## 1T-HfSe2
GW (G₀W₀@PBE) results
calculated minimum direct energy gap: 2.237 eV
observed: smallest direct gap 2.02 eV (1T, reflectivity)